First-principles data

Formula  Symmetry  System  Method  Remark  Computed E_gap [eV]  expt.
L12 Fe3Ga  Pm-3m  -2.4% uniaxial strain along [001], other dimensions held  LAK  -  0.0  -
ordered CdS0.5Se0.5  P4/mmm, no. 123  under an applied pressure of 6 GPa  DFT-LDA  -  0.0  -
SnAl2  Pnnm, no. 58  -  vdW-DF  doubtful: it relaxed to a cell whose proportions differ from the given one's by over 8%  0.0  -
PbGeCSi  P3m1, no. 156  under an applied pressure of 6 GPa  SCAN  -  0.0  -
ordered HfS0.5Se1.5  -  2D slab, +3% in-plane biaxial strain  GGA-PBEsol  -  1.0  -
WMo3S8  P-6m2  -  HSE06@PBE  -  1.3  -
Sr5Re5Si6  Cm, no. 8  -  GGA-PBE  -  0.0  -
MgGeO3  R32  -1.6% biaxial strain in the (11-20) plane  HSE06@PBE  -  5.1  unstrained MgGeO3 (Pbca): optical gap = 5.68 eV (polycrystal, 295 K, diffuse reflectance)